Simulation summary

Compound  Symmetry  Case  Method  Remark  Result  experimental value
CsTlBr₂  R3̄m, rhombohedral  -  PBEsol  -  mean electron mass 0.43 electron masses  -
SrPdAl₃  I4mm, tetragonal  -  PBEsol  -  resistivity times mean free path, ρλ (in the basal plane) 11.63 10⁻¹⁶ Ω m²; resistivity times mean free path, ρλ (along c) 14.10 10⁻¹⁶ Ω m²; Poisson's ratio (Hill average) 0.285; longitudinal speed of sound in a polycrystal 5.271 km/s; transverse speed of sound in a polycrystal 2.890 km/s; elastic Debye temperature 350.5 K  -
LaPtSb  P6₃/mmc, hexagonal  -  r2SCAN+SOC  -  energy of formation -1.31 eV per atom  -
Ir₃Li  P4/mmm, tetragonal  -  PBEsol  -  volume 13.5 Å³ per atom  Ir3Li (Imm2): volume = 13.57 Å³/atom (diffraction)
CuPtF₆  R3̄, rhombohedral  under uniaxial strain of +2% in the [0001] direction  rVV10  -  density of states within about 0.2 eV of the Fermi level 0.674 states/eV per atom; spin polarisation near the Fermi level -99.97 %; largest spin moment on one atom 0.682 μB  -
PdNi₂Sn₄  R3̄m, rhombohedral  pressurized to 12 GPa  r2SCAN  without LO-TO splitting  top optical phonon 258 cm⁻¹  -
Ba₃Lu₄O₉  R32, rhombohedral  -  SevenNet-0 (machine-learned potential)  -  energy of formation -3.32 eV per atom  -
PtPdNi₄  F4̄3m, cubic  -  r2SCAN  -  volume 12.1 Å³ per atom  -